DFT results

Within hybrid DFT (HSE06), Tl2HgSnS4 (space group I-42m) is found to have a calculated least direct gap of 1.50 eV and a calculated band gap with spin-orbit coupling of 1.27 eV. Cs1 Ho1 Te3 Zn1 (space group Cmcm, No. 63) was studied in hybrid DFT (HSE06) (remark: 4f levels left out), where its calculated least direct gap equals 2.16 eV and its calculated band gap with spin-orbit coupling equals 1.91 eV. In experiments on it, the band gap is 2.12 eV (orthorhombic, approximate). Li7NbO6 (space group R3) was studied in hybrid DFT (HSE06), where its calculated least direct gap equals 5.61 eV and its calculated band gap with spin-orbit coupling equals 5.36 eV. Within hybrid DFT (HSE06), Gd5 O12 Ru2 (space group C2/m, No. 12) is found to have a calculated least direct gap of 2.11 eV. Within hybrid DFT (HSE06), Be1 Cu2 S4 Sn1 (space group I-4, No. 82) is found to have a calculated least direct gap of 1.87 eV, a density of 4.28 g/cm³ and an energy above competing phases of -6 meV/atom. Within hybrid DFT (HSE06), Ba2 La1 O6 W1 (space group P4/mnc, No. 128) is found to have a calculated least direct gap of 0.76 eV. La6 O12 W1 (space group R-3, No. 148) was studied in hybrid DFT (HSE06), where its calculated least direct gap equals 4.75 eV, its calculated band gap with spin-orbit coupling equals 4.63 eV, its density equals 6.64 g/cm³ and its energy above competing phases equals -7 meV/atom. SmI3·9H2O (space group Pmmn, No. 59) was studied in HSE06+D3 (remark: 4f levels left out), where its calculated least direct gap equals 5.41 eV. Within r2SCANh, LiLa3Ti2O9 (space group P21/c) is found to have a calculated least direct gap of 4.44 eV, a calculated band gap with spin-orbit coupling of 4.42 eV, a density of 6.06 g/cm³ and an energy above competing phases of -13 meV/atom. CuPt2S4 (space group P2/m) was studied in hybrid DFT (HSE06), where its calculated least direct gap equals 1.35 eV. Within HSE06+D3, CaI2 (space group P-3m1) is found to have a calculated least direct gap of 5.24 eV, a calculated band gap with spin-orbit coupling of 4.06 eV, a density of 4.27 g/cm³ and an energy above competing phases of -694 meV/atom. When it is measured, the band gap is 6.0 eV and the density is 3.956 g/cm³. Li2 O5 Si2 (space group Ccc2, No. 37) was studied in DFT (r2SCAN), where its calculated least direct gap equals 6.05 eV. Li2 Sn1 Te4 Zn1 (space group I-42m, No. 121) was studied in hybrid DFT (HSE06), where its calculated least direct gap equals 1.39 eV. Within r2SCANh, Ag1 Ga1 Ge1 Se4 (space group I-4, No. 82) is found to have a calculated least direct gap of 2.31 eV, a calculated band gap with spin-orbit coupling of 2.20 eV, a density of 5.28 g/cm³ and an energy above competing phases of -4 meV/atom. Experimentally, Ag0.5Ga0.5Ge0.5Se2 (alloy, I-42d) has a band gap of 2.01 eV (UV-Vis diffuse reflectance). Experimentally, Ag1 Ga1 Ge1 Se4 (tetragonal) has a band gap of 2.27 eV. Experimentally, Ag1 Ga1 Ge1 Se4 (tetragonal, I-42d) has a density of 5.389 g/cm³ (calculated from X-ray cell). Within hybrid DFT (HSE06), Gd3AuO6 (space group P-1) is found to have a calculated least direct gap of 3.53 eV. As1 Cu1 O4 Pb1 (space group P-1, No. 2) was studied in HSE06+D3, where its calculated least direct gap equals 3.55 eV, its density equals 6.58 g/cm³ and its energy above competing phases equals 19 meV/atom. tetragonal TbPO4 was studied in hybrid DFT (HSE06) (remark: 4f levels left out), where its calculated least direct gap equals 7.97 eV. Within HSEsol, Ag2InGaTe4 (space group I-4) is found to have a calculated least direct gap of 1.10 eV, a calculated band gap with spin-orbit coupling of 0.86 eV, a density of 6.05 g/cm³ and an energy above competing phases of 1 meV/atom. As measured, AgGa0.5In0.5Te2 (alloy, I-42d) has a band gap of 1.14 eV (film, optical absorption). Within HSE06+D3, Ga1 S1 (space group R3m, No. 160) is found to have a calculated least direct gap of 2.71 eV, a calculated band gap with spin-orbit coupling of 2.18 eV, a density of 4.06 g/cm³ and an energy above competing phases of -86 meV/atom. In experiments on Ga1 S1 (3-layer polytype, R3m), the band gap is 2.53 eV (nanostructure, optical). In experiments on Ga1 S1 (P63/mmc), the smallest direct gap is 2.8 eV (298 K, approximate one-photon absorption edge) and the density is 3.86 g/cm³ (298 K). Within hybrid DFT (HSE06), Ag1 Cr1 F4 (space group P2_1/c, No. 14) is found to have a calculated least direct gap of 4.02 eV. BaMg3TiN4 (space group Cm) was studied in hybrid DFT (HSE06), where its calculated least direct gap equals 3.63 eV. Within hybrid DFT (HSE06), B3 ZnO is found to have a calculated least direct gap of 2.38 eV, a density of 5.66 g/cm³ and an energy above competing phases of 11 meV/atom. Measurements on ZnO (F-43m) find a band gap of 3.27 eV (zinc blende). Measurements on ZnO (zincite, P63mc) find a density of 5.66 g/cm³ (293 K). Within hybrid DFT (HSE06), In2 O9 Sc4 (space group P-3c1, No. 165) is found to have a calculated least direct gap of 5.43 eV and a calculated band gap with spin-orbit coupling of 5.42 eV. Cs1 O6 Te2 (space group R-3m, No. 166) was studied in hybrid DFT (HSE06), where its calculated least direct gap equals 1.79 eV, its calculated band gap with spin-orbit coupling equals 1.76 eV, its density equals 5.69 g/cm³ and its energy above competing phases equals -83 meV/atom. When Cs1 O6 Te2 (R-3m) is measured, the band gap is 1.36 eV (powder, diffuse reflectance). Na2 O3 Si1 (space group Cmc2_1, No. 36) was studied in HSEsol, where its calculated least direct gap equals 6.04 eV, its density equals 2.69 g/cm³ and its energy above competing phases equals -47 meV/atom. In experiments on it, the density is 2.614 g/cm³. Within HSE06+D3, ordered ZnTe0.5S0.5 (space group R3m, No. 160) is found to have a calculated least direct gap of 1.31 eV, a density of 5.18 g/cm³ and an energy above competing phases of 78 meV/atom. Cu2 Mg1 Se4 Sn1 (space group I-42m, No. 121) was studied in r2SCANh, where its calculated least direct gap equals 0.90 eV, its calculated band gap with spin-orbit coupling equals 0.85 eV, its density equals 5.08 g/cm³ and its energy above competing phases equals 1 meV/atom. When it is measured, the density is 5.188 g/cm³ (tetragonal, polycrystal, directly measured). skutterudite CoAs3 (space group Im-3) was studied in DFT (r2SCAN), where its calculated least direct gap equals 0.18 eV. Measurements on it find a band gap of 0.18 eV (polycrystal, approximate, thermal activation, hot-pressed, Hall coefficient vs temperature). Within PBE0, Ba3 Hf2 O7 (space group I4/mmm, No. 139) is found to have a calculated least direct gap of 6.03 eV, a density of 7.72 g/cm³ and an energy above competing phases of -1 meV/atom. La2 N2 S1 (space group C2/c, No. 15) was studied in hybrid DFT (HSE06), where its calculated least direct gap equals 1.37 eV. Ba3 Mo2 O7 (space group I4/mmm, No. 139) was studied in PBE0, where its calculated least direct gap equals 2.25 eV, its calculated band gap with spin-orbit coupling equals 2.19 eV, its density equals 6.71 g/cm³ and its energy above competing phases equals -20 meV/atom. Within hybrid DFT (HSE06), Be1 S4 Zn3 (space group R3m, No. 160) is found to have a calculated least direct gap of 3.75 eV, a density of 3.73 g/cm³ and an energy above competing phases of 45 meV/atom.